monoclinic NbO2 (niobium dioxide) [No. 12], +0.75% biaxial strain in the (001) plane by DFT-PBE => E_strained − E_unstrained 1.566 meV per atom, ⟨σ_∥⟩ (tension positive) 2.727 GPa
cubic Ti3Sn [No. 221] by DFT-PBEsol => Poisson's ratio from the Hill-averaged bulk and shear moduli 0.365
tetragonal Fe2SeTe [No. 99], -2.4% biaxial strain in the (001) plane by rev-vdW-DF2 => V/N 18.9 A^3/atom
cubic Hf3N4 (hafnium(IV) nitride) [No. 220], +2.4% biaxial strain in the (001) plane by GLLB-SC => theoretical direct band gap 3.715 eV [experiment: unstrained Hf3N4 (cubic (c-Hf3N4), I-43d): band gap = 1.8 eV]
orthorhombic Ti3NiSi4 [No. 25], at 16 GPa by DFT (r2SCAN) => DOS near E_F (about ±0.2 eV) 0.592 states/eV per atom
MnRu [Amm2], on the lattice of MnNi by vdW-DF-C09 => DOS near E_F (about ±0.4 eV) 0.917 states/eV per atom
cubic TiPtSi [No. 216], on the lattice of TiNiSi by DFT-PBEsol => Poisson's ratio from the Hill-averaged bulk and shear moduli 0.386, aggregate compressional wave velocity V_P 6.649 km s⁻¹, S-wave velocity of the polycrystalline material 2.868 km s⁻¹, θ_D from elastic constants 400.3 K
tetragonal YSc2InN4 [No. 119], -2% uniaxial strain along [001] by DFT-PBE => theoretical direct band gap 0.689 eV
Cs2TeSe2 [Cmc21], +1.6% uniaxial strain along [010], other dimensions held by PW91 => theoretical band gap 0.81 eV
1T-vanadium(II) chloride by PBE+D3(BJ) (remark: not the ground state) => D_calc 3.204 g cm⁻³, average nearest-neighbor distance ⟨d_NN⟩ 2.472 angstrom, a 3.606 angstrom, unit-cell parameter c 5.607 angstrom, avg. NN distance at the Cl site (3 neighbors) 2.472 angstrom [experiment: density = 3.09 g/cm³ (hexagonal), a = 3.601, c = 5.835 Å (CdI2 type)]
γ-Ba4Ta2O9 [No. 176], +1.2% biaxial strain in the (0001) plane by PET-OMAD-S (machine-learned potential) (remark: without LO-TO splitting) => highest optical phonon frequency at Γ 768 cm⁻¹
monoclinic Zr2Ti2NbN5 [No. 12], -3% biaxial strain in the (001) plane by DFT (r2SCAN) => DOS near E_F (about ±0.2 eV) 0.363 states/eV per atom, E_strained − E_unstrained 34.59 meV per atom, ⟨σ_∥⟩ (tension positive) -17.49 GPa
monoclinic Mo4Se5Te3 [No. 6], -1.5% biaxial strain in the (001) plane, other dimensions held by PBE+D3(BJ) (remark: without LO-TO splitting) => highest optical phonon frequency at Γ 335 cm⁻¹
orthorhombic Hf3Nb5N8 [No. 42], +3% biaxial strain in the (001) plane by MACE-MPA-0 (machine-learned potential) => E_strained − E_unstrained 34.56 meV per atom, ⟨σ_∥⟩ (tension positive) 15.88 GPa
rhombohedral C3Si2 [No. 160], -2% biaxial strain in the (11-20) plane by DFT-PBEsol (remark: doubtful: the gap is so narrow that the bands may be crossed or inverted) => theoretical direct band gap 1.539 eV
Ga4SeS3, isolated sheet, +1.6% uniaxial strain in its plane, at right angles to a shortest lattice vector, other dimensions held by HSE06@PBE (remark: doubtful) => electron affinity (EA) 3.66 eV
ZrTi2Si2Ge [Cmmm], +1.5% uniaxial strain along [100] by DFT-PBE => DOS near E_F (about ±0.2 eV) 0.566 states/eV per atom, E_strained − E_unstrained 1.431 meV per atom, uniaxial stress σ (positive in tension) 2.054 GPa
Mn2SeTe [R3m] by DFT-PBEsol (remark: not the ground state; doubtful) => DOS near E_F (about ±0.2 eV) 0.362 states/eV per atom, spin polarization around the Fermi energy -38.28 %
zincblende aluminum arsenide [No. 216] by PBE+D3 (remark: without LO-TO splitting) => highest optical phonon frequency at Γ 353 cm⁻¹ [experiment: highest zone-centre phonon = 363 cm⁻¹ (zinc blende, Raman)]
GaSe, sheet by HSE06@PBE => IP 6.32 eV
rhombohedral InAlSb2 [No. 160], +6.75% shear strain between [1-100] and [0001] by DFT-PBE => average nearest-neighbor distance ⟨d_NN⟩ 2.734 angstrom, shortest Al–neighbor distance in the first coordination shell 2.693 angstrom, distance from Al to its farthest first-shell neighbor 2.779 angstrom
La2AgCuSi2 [P-6m2] by PBE+D3 => V/N 22.2 A^3/atom
tetragonal Ge2Si [No. 119], -1% biaxial strain in the (001) plane by DFT (LDA) => lowest optical phonon frequency at Γ (imaginary shown as negative) 78.89 cm⁻¹
cubic Ta (tantalum) [No. 229] by EAM (force field) => V/N 18.0 A^3/atom [experiment: volume = 18.06 Å³/atom (diffraction)]
γ-indium monoselenide [No. 160], +1.5% uniaxial strain along [11-20] by DFT (LDA) (remark: doubtful: the gap is so narrow that the bands may be crossed or inverted) => theoretical band gap 0.08 eV [experiment: unstrained InSe (γ, R3m): band gap = 1.25 eV (single crystal, 298 K, PL peak energy, exfoliated multilayer flake about 20 nm thick, photoluminescence)]
6H-zinc sulfide, started as P63mc (form 1) by MACE-MPA-0 (machine-learned potential) => ΔE_f -0.82 eV per atom [experiment: ZnS (cubic, F-43m): formation enthalpy = -205.2 kJ/mol, or -1.063 eV/atom (298 K)]
W3S5Se, isolated sheet by DFT (r2SCAN) (remark: doubtful) => electron affinity (EA) 3.78 eV
tetragonal Sr2ZrPbO6 [No. 123], on the lattice of Sr2TiPbO6 by DFT-PBE => average nearest-neighbor distance ⟨d_NN⟩ 2.215 angstrom, avg. NN distance at the Zr site (6 neighbors) 2.046 angstrom
trigonal Na5Pb2O6 [No. 162] by SevenNet-0 (machine-learned potential) => lowest optical phonon frequency at Γ (imaginary shown as negative) -130.2 cm⁻¹
triclinic Zr2HfTiO8 [No. 1], +1% biaxial strain in the (100) plane by hybrid DFT (HSE06) => theoretical band gap 4.57 eV
Ga6N5P [Cm], +4.5% uniaxial strain along [010] by MACE-MPA-0 (machine-learned potential) => V/N 13.4 A^3/atom
orthorhombic Al3AsSb2 [No. 44] by DFT-PBE => theoretical direct band gap 1.131 eV